Calculated properties

| formula | symmetry | system | theory | remark | result | measured |
|---|---|---|---|---|---|---|
| MoNb2ZrS8 | P3m1 | - | PBEsol+SOC | - | density of states within about 0.4 eV of the Fermi level 0.460 states/eV per atom; largest spin moment on one atom 0.001 μB | - |
| Zr2AgAl | I4/mmm | - | DFT (r2SCAN) | - | density 6.728 g/cm³; mean distance to the nearest neighbour 2.992 Å; lattice constant a 4.386 Å; lattice constant c 8.142 Å; mean distance from the Ag site to its 12 nearest neighbours 3.029 Å | - |
| Mg2HgSeTe2 | Cm | - | hybrid DFT (HSE06) | - | lowest optical phonon at the zone centre (negative if imaginary) 36.05 cm⁻¹ | - |
| MgSr2Se3 | Immm | - | WC | - | onset of strong absorption (10 per μm) 3.080 eV; reflectance at 589 nm 23.63 %; refractive index at 589 nm 2.891; extinction coefficient at 589 nm 0.044; refractive index at 193 nm 1.934; extinction coefficient at 193 nm 1.929 | - |
| Zn2WTi3 | P4/mmm | - | DFT (r2SCAN) | - | resistivity at 300 K 37.4 μΩ cm | - |
| AlYF6 | Fm-3m | (001) in-plane biaxial strain of +3%, no out-of-plane cell relaxation | revTPSS | - | energy relative to the unstrained cell 18.47 meV/atom; mean in-plane stress, positive in tension 6.599 GPa | - |
| Au4SnSiBi4 | Pm | +1.5% biaxial strain in the (001) plane, other dimensions held | DFT (r2SCAN) | - | calculated band gap 0.00 eV | - |
| strontium metaniobate | Pbam | - | hybrid DFT (HSE06) | - | highest zone-centre vibration of the computed cell 892.1 cm⁻¹ | - |
| 2H-BaNiO3 | P63/mmc | -0.75% biaxial strain in the (10-10) plane | vdW-DF-C09 | - | energy relative to the unstrained cell 1.155 meV/atom; mean in-plane stress, positive in tension -1.819 GPa | - |
| IrCoCu2Al4 | Cmm2 | - | hybrid DFT (HSE06) | doubtful: it includes the strain energy of another functional's geometry | energy of formation -0.54 eV per atom | - |
| ordered Mo0.5W0.5Se1.75S0.25 | Cm | -1.5% axial strain in the [001] direction | rVV10 | - | energy relative to the unstrained cell 2.460 meV/atom; uniaxial stress, positive in tension -2.522 GPa | - |
| Ta2O5 | Cmmm | at 3 GPa | DFT (LDA) | - | calculated smallest direct gap 2.748 eV | Ta2O5 (Amm2) at ambient pressure: band gap 4.0 eV (powder, diffuse reflectance) |
| ordered Si0.375Ge0.625 | Amm2 | - | hybrid DFT (HSE06) | - | calculated band gap 0.82 eV | - |
| Co2CaO6 | P-31m | uniaxially strained by +2.25% along [11-20], zero transverse strain | DFT (r2SCAN) | - | spin polarisation near the Fermi level -100 %; largest spin moment on one atom 1.102 μB; uniaxial stress, positive in tension 5.241 GPa | - |
| CsCl-type MgAu | - | +1.5% equibiaxial strain in (001) | DFT (r2SCAN) | without LO-TO splitting | top optical phonon 197 cm⁻¹ | - |
| Sr4Sc4In3Ga | I4mm | - | hybrid DFT (HSE06) | - | energy of formation -0.41 eV per atom | - |